beta-cadmium tellurite / hybrid DFT (HSE06) / volume: 15 Å³/atom [lab value: volume 14.95 Å³/atom (293 K, diffraction)]
CdI2-type MgI2 [P-3m1] / DFT-LDA / lattice constant a: 4.076 Å / lattice constant c: 6.688 Å [lab value: a = 4.14, c = 6.9 Å (CdI2 type)]
wurtzite magnesium telluride / MS2 / lattice constant a: 4.579 Å / lattice constant c: 7.430 Å [lab value: a = 4.54, c = 7.39 Å (wurtzite, 298 K)]
β-NaFeO2-type lithium indium disulfide / MS2 / volume: 23 Å³/atom [lab value: volume 22.43 Å³/atom (diffraction)]
hexagonal gallium mononitride / MACE-MPA-0 (a learned potential that was trained on PBE), at its own relaxed structure and not DFT's / formation energy: -0.5 eV/atom [lab value: formation enthalpy -160 kJ/mol (298 K, thermochemical tables)]
CoP [Pnma] / BEEF-vdW / elastic constant C33: 313 GPa / elastic constant C44: 111 GPa / elastic constant C66: 114 GPa
gadolinium scandium sulfide (GdScS₃) [Pnma] / HSE06+D3 / calculated least direct gap: 2.84 eV [lab value: band gap 2.1 eV (optical band gap)]
c-Zr3N4 [I-43d] / hybrid DFT (HSE06) / calculated band gap: 1.6 eV [lab value: band gap 1.6 eV (cubic (c-Zr3N4))]
alpha-ZrCr₂ / SCAN / volume: 16 Å³/atom [lab value: volume 15.65 Å³/atom (diffraction)]
dithorium trisulfide [Pnma] / vdW-DF-cx / formation energy: -2.1 eV/atom [lab value: formation enthalpy -262 kcal/mol, or -2.272 eV/atom (298 K)]
Ni3Sn4 [C2/m] / revPBE+D3 (remark: D3 may have made this false) / bulk modulus: 112 GPa
tetraindium tritelluride [Pnnm], r2SCAN+rVV10 optimized structure / LC-ωPBE / calculated least direct gap: 4.09 eV [lab value: band gap 0.48 eV]
Sr2(VO)3(SeO3)5 [Pnma] / DFT (r2SCAN) / volume: 15 Å³/atom [lab value: volume 14.57 Å³/atom (293 K, diffraction)]
Sc₂Al intermetallic [P6₃/mmc] / SCAN / formation energy: -0.4 eV/atom
BaAg2SnS4 [I222] / revPBE / volume: 27 Å³/atom [lab value: volume 24.78 Å³/atom (diffraction)]
B20 FeGe [P213] / vdW-DF-cx / lattice constant a: 4.605 Å [lab value: a = 4.698 Å (B20, single crystal)]
NaYTe₄O₁₀ [P4₂/nbc] / rVV10 / formation energy: -1.7 eV/atom
MgS [F-43m], on the r2SCAN structure / B3LYP / calculated band gap: 5.0 eV
zirconium silicon sulfide [P4/nmm] / hybrid DFT (HSE06) / volume: 17 Å³/atom [lab value: volume 16.95 Å³/atom (diffraction)]
BaTiSi3O9 [P-6c2] / rVV10 / isotropic shear modulus: 56.3 GPa / isotropic Young's modulus: 145 GPa / isotropic Poisson's ratio: 0.288 / elastic constant C11: 183 GPa / elastic constant C12: 67.0 GPa / elastic constant C13: 80.5 GPa
lanthanum copper manganese sulfide (La₄Cu₆MnS₁₀) [P1̄] / rVV10 / calculated least direct gap: 1.30 eV
AgPd(IO₃)₃ [P1̄] / BLYP (remark: it relaxed far from the starting structure) / calculated least direct gap: 1.39 eV
dilithium oxide [Fm3̄m] / r2SCAN+D3 / lattice constant a: 4.527 Å [lab value: a = 4.61 Å (fluorite)]
alpha-aluminum(III) oxide / vdW-DF3-opt2 / calculated least direct gap: 6.10 eV [lab value: band gap 8.8 eV (α, 300 K)]